Computed values

crystal & symmetry & system & method & remark & average volume per atom [Å3/atom] & experiment \\
\hline
Sc₄ZrS & C2/c, monoclinic & at a pressure of 1 GPa & PET-MAD-S 1.6 (machine-learned potential) & - & 23 & - \\
Hf₂MoMn₃ & R3̄m, rhombohedral & - & r2SCAN meta-GGA & doubtful & 16 & - \\
Pt₈Al & I4/mmm, tetragonal & ε_[001] = -2%, uniaxial & vdW-DF-C09 & - & 15 & - \\
ordered GaSb₀.₂₅As₀.₇₅ & Pm, monoclinic & - & GFN1-xTB (tight binding) & - & 25 & - \\
Ca₄VBi₅O₁₃ & Pm, monoclinic & - & PBE+U & - & 16 & - \\
NbMo3S8 & Imm2 & - & rVV10 & - & 19 & - \\
Ga₃TiSn₂N₂ & P3m1, trigonal & - & r2SCAN+SOC & - & 20 & - \\
Ni₃Ag₂Cu₂ & C2/m, monoclinic & - & EAM (force field) & - & 13 & - \\
In3Al2P5 & C2/m & -1.2% biaxial strain in the (001) plane & PET-OMat-S (machine-learned potential) & - & 19 & - \\
M-type LuTaO₄ & C2/c, monoclinic & +2% isotropic strain within the (100) plane & PET-OMat-S (machine-learned potential) & - & 12 & unstrained LuTaO4 (P2/c): volume 11.92 Å³/atom (diffraction) \\
Ag₂HgGeSe₃Te & Cm, monoclinic & - & r2SCAN meta-GGA & - & 28 & - \\
K₅AgO₂Se & P4/mmm, tetragonal & ε_[001] = +1%, uniaxial & r2SCAN+rVV10 & - & 28 & - \\
N-Nb₂O₅ & - & - & HSE06 hybrid DFT & - & 14 & Nb2O5 (C2/c): volume 11.91 Å³/atom (diffraction) \\
WSi8 & I4/mmm & - & r2SCAN meta-GGA & - & 14 & - \\
HfWN & P4/nmm, tetragonal & - & r2SCAN meta-GGA & - & 13 & - \\
C₂H₃P & Cmc2₁, orthorhombic & - & HSE06+D3 & doubtful: two programs disagree under rVV10 & 14 & - \\